{"compound": "Al2Sn2O7", "space_group": "C2/c", "method": "SevenNet-l3i5 (machine-learned potential)", "remark": "without LO-TO splitting", "maximum zone-center phonon frequency (no LO-TO splitting) [cm^-1]": 809}
{"compound": "TaNi2", "space_group": "Cmmm", "method": "DFT (PBEsol)", "formation enthalpy [eV atom⁻¹]": -0.16}
{"compound": "Ti2Pd3NiGe3", "space_group": "Amm2", "method": "SevenNet-l3i5 (machine-learned potential)", "remark": "without LO-TO splitting", "maximum zone-center phonon frequency (no LO-TO splitting) [cm^-1]": 255}
{"compound": "Y4H11F", "space_group": "Cm", "system": "on the lattice of La4H11F", "method": "DFT (PBEsol)", "remark": "doubtful: a control may not isolate what it is meant to, or may not be quite as described", "computed band gap [eV]": 0.29}
{"compound": "Mg6GaAl", "space_group": "P4/mmm", "method": "PET-OMAD-S (machine-learned potential)", "G_H [GPa]": 23.09, "Young's modulus E in the Hill approximation [GPa]": 58.42, "C11 [GPa]": 64.95, "C12 [GPa]": 29.81, "C13 [GPa]": 29.10, "C33 [GPa]": 67.18}
{"compound": "thiourea (CH4N2S)", "space_group": "Pnma", "system": "under 2 GPa pressure", "method": "DFT-LDA", "computed minimum direct energy gap [eV]": 3.112}
{"compound": "Al4B2N2As3P", "space_group": "P1", "method": "evGW0@r2SCAN", "lowest photon energy hν with α ≥ 10 μm⁻¹ [eV]": 3.255, "R at 589 nm [%]": 25.85, "refractive index n (λ = 589 nm)": 3.068, "absorption index k at 589 nm": 0.046, "refractive index n (λ = 193 nm)": 2.668, "absorption index k at 193 nm": 2.636}
{"compound": "Ge7Si6C3", "space_group": "R3m", "method": "MACE-MPA-0 (machine-learned potential)", "bulk modulus [GPa]": 90}
{"compound": "Tl2LiAgBr2Cl2", "space_group": "Pmm2", "system": "constrained to the Cs2LiAgBr2Cl2 lattice", "method": "vdW-DF3-opt1", "computed minimum direct energy gap [eV]": 2.582}
{"compound": "RuPt4NiSi4", "space_group": "Amm2", "method": "HSE12s", "volume per atom [Å³/atom]": 14.0}
{"compound": "Ti4Mo3", "space_group": "Cm", "system": "biaxially strained by -1% in the (010) plane", "method": "PET-MAD-S 1.6 (machine-learned potential)", "total energy per atom referenced to zero strain [meV atom⁻¹]": 1.925, "⟨σ_∥⟩ (tension positive) [GPa]": -1.945}
{"compound": "filled β-cristobalite-type CsTaN2", "method": "DFT-LDA", "computed minimum direct energy gap [eV]": 2.149, "measured": "band gap = 2.2 eV (powder, diffuse reflectance)"}
{"compound": "Ge2Cu3ZnO6", "space_group": "P4mm", "method": "rev-vdW-DF2", "remark": "doubtful", "magnetic moment [μB per atom]": 0.02}
{"compound": "SeO2", "space_group": "P212121", "system": "under 1 GPa pressure", "method": "r2SCAN+D3(BJ)", "remark": "doubtful", "average electron effective mass [m0]": 0.82}
{"compound": "ZnSb2", "space_group": "P-3m1", "method": "r2SCAN meta-GGA", "calculated density [g/cm^3]": 6.933, "mean nearest-neighbour (NN) spacing [Å]": 2.851, "a [Å]": 4.106, "c-axis lattice parameter [Å]": 5.067, "average of the 6 shortest interatomic distances from the Zn site [Å]": 2.851}
{"compound": "C2H6N10O2", "space_group": "P-1", "method": "HSE06+D3", "remark": "doubtful: two programs disagree under rVV10", "average electron effective mass [m0]": 2.75}